With PBEsol+DMFT at 600 K with a fixed double counting, paramagnetic, we obtain for TiMoGe (titanium molybdenum germanide) (space group Pnma) (double counting: fixed, bands: pbesol, kelvin: 600) a paramagnet's gap by DMFT of 0.0 eV, a mass enhancement by DMFT of 1.16, an electronic heat capacity coefficient γ by DMFT, per formula unit of 4.4 mJ/(mol K²), a lasting local moment by DMFT of 0.07 μB and an instantaneous local moment by DMFT of 1.736 μB.
Calculations on intermetallic ZrTiCu (space group I4mm) with PBEsol+DMFT at 600 K with a fixed double counting, paramagnetic yield a paramagnet's gap by DMFT of 0.0 eV, a mass enhancement by DMFT of 1.09, an electronic heat capacity coefficient γ by DMFT, per formula unit of 4.2 mJ/(mol K²), a largest instantaneous local moment along one axis by DMFT of 1.65 μB and a paramagnet's largest lasting local moment along one axis by DMFT of 0.10 μB.
With PBEsol+DMFT at 600 K with a fixed double counting, paramagnetic, we obtain for MnAlGe (manganese aluminum germanide) (space group Fdd2) (double counting: fixed, bands: pbesol, kelvin: 600) a paramagnet's gap by DMFT of 0.2 eV, a paramagnet's largest lasting local moment along one axis by DMFT of 0.43 μB and a largest instantaneous local moment along one axis by DMFT of 2.11 μB. As measured, MnAlGe (P4/nmm) has a band gap of 0 eV (metallic, no gap).
Calculations on Sc2Tc3Fe (space group P63/mmc) with r2SCAN+DMFT at 600 K with a fixed double counting, paramagnetic yield a paramagnet's gap by DMFT of 0.0 eV, a largest instantaneous local moment along one axis by DMFT of 2.02 μB and a paramagnet's largest lasting local moment along one axis by DMFT of 0.91 μB.
With PBEsol+DMFT at 600 K with a fixed double counting, paramagnetic, we obtain for tau-AlMn (space group P4/mmm) a paramagnet's gap by DMFT of 0.0 eV, an instantaneous local moment by DMFT of 2.992 μB and a lasting local moment by DMFT of 2.60 μB.
Calculations on NbMnSi (space group P-62m) with PBEsol+DMFT at 600 K with a fixed double counting, paramagnetic yield a paramagnet's gap by DMFT of 0.0 eV, a mass enhancement by DMFT of 3.02, an electronic heat capacity coefficient γ by DMFT, per formula unit of 25.4 mJ/(mol K²), an instantaneous local moment by DMFT of 2.43 μB and a lasting local moment by DMFT of 1.51 μB.
Calculations on W5Mn4Ru (space group P4/mmm) (double counting: fixed, bands: r2scan, kelvin: 600) with r2SCAN+DMFT at 600 K with a fixed double counting, paramagnetic yield a paramagnet's gap by DMFT of 0.0 eV, a mass enhancement by DMFT of 1.34, an electronic heat capacity coefficient γ by DMFT, per formula unit of 37.4 mJ/(mol K²), a paramagnet's largest lasting local moment along one axis by DMFT of 0.50 μB and a largest instantaneous local moment along one axis by DMFT of 1.92 μB.
Calculations on YNiAl (space group P-62m) with r2SCAN+DMFT at 600 K with a fixed double counting, paramagnetic yield a paramagnet's gap by DMFT of 0.0 eV, a mass enhancement by DMFT of 1.10, an electronic heat capacity coefficient γ by DMFT, per formula unit of 5.9 mJ/(mol K²), a largest instantaneous local moment along one axis by DMFT of 0.97 μB and a paramagnet's largest lasting local moment along one axis by DMFT of 0.00 μB.
Calculations on intermetallic Sm3CoGa2 (space group Pnma) with PBEsol+DMFT at 600 K with a fixed double counting, paramagnetic (remark: 4f levels left out; 4f moments left out) yield a paramagnet's gap by DMFT of 0.0 eV, a mass enhancement by DMFT of 1.12, an electronic heat capacity coefficient γ by DMFT, per formula unit of 17.1 mJ/(mol K²), an instantaneous local moment by DMFT of 1.499 μB and a lasting local moment by DMFT of 0.23 μB.
With PBEsol+DMFT at 600 K with a fixed double counting, paramagnetic, we obtain for intermetallic HfMn2 (space group P63/mmc) a paramagnet's gap by DMFT of 0.0 eV, a mass enhancement by DMFT of 2.72, an electronic heat capacity coefficient γ by DMFT, per formula unit of 35.2 mJ/(mol K²), a largest instantaneous local moment along one axis by DMFT of 2.57 μB and a paramagnet's largest lasting local moment along one axis by DMFT of 1.49 μB.
Calculations on intermetallic Mn2FeGa (space group Imm2) with r2SCAN+DMFT at 600 K with a fixed double counting, paramagnetic yield a paramagnet's gap by DMFT of 0.0 eV, a largest instantaneous local moment along one axis by DMFT of 3.03 μB and a paramagnet's largest lasting local moment along one axis by DMFT of 2.58 μB.
Calculations on Fe4AlGe (iron aluminum germanide) (space group P3m1) (double counting: fixed, bands: r2scan, kelvin: 600) with r2SCAN+DMFT at 600 K with a fixed double counting, paramagnetic yield a paramagnet's gap by DMFT of 0.0 eV, a paramagnet's largest lasting local moment along one axis by DMFT of 2.30 μB and a largest instantaneous local moment along one axis by DMFT of 2.62 μB.
With PBEsol+DMFT at 600 K with a fixed double counting, paramagnetic, we obtain for intermetallic Mn2Ga3 (space group I4/mmm) a paramagnet's gap by DMFT of 0.0 eV, a largest instantaneous local moment along one axis by DMFT of 3.22 μB and a paramagnet's largest lasting local moment along one axis by DMFT of 2.92 μB.
Calculations on Ba2Ru3O10 (barium ruthenium oxide) (space group C2/m) (double counting: following, bands: r2scan, kelvin: 600) with r2SCAN+DMFT at 600 K, paramagnetic yield a paramagnet's gap by DMFT of 0.0 eV, a paramagnet's largest lasting local moment along one axis by DMFT of 1.89 μB and a largest instantaneous local moment along one axis by DMFT of 2.36 μB.
Calculations on YTiSi (yttrium titanium silicide) (space group P4/nmm) with r2SCAN+DMFT at 600 K with a fixed double counting, paramagnetic yield a paramagnet's gap by DMFT of 0.0 eV, a mass enhancement by DMFT of 1.20, an electronic heat capacity coefficient γ by DMFT, per formula unit of 9.2 mJ/(mol K²), an instantaneous local moment by DMFT of 1.624 μB and a lasting local moment by DMFT of 0.28 μB.
With r2SCAN+DMFT at 600 K with a fixed double counting, paramagnetic, we obtain for Mn3Co4Ge (manganese cobalt germanide) (space group I4/mmm) a paramagnet's gap by DMFT of 0.0 eV, a largest instantaneous local moment along one axis by DMFT of 3.52 μB and a paramagnet's largest lasting local moment along one axis by DMFT of 3.31 μB.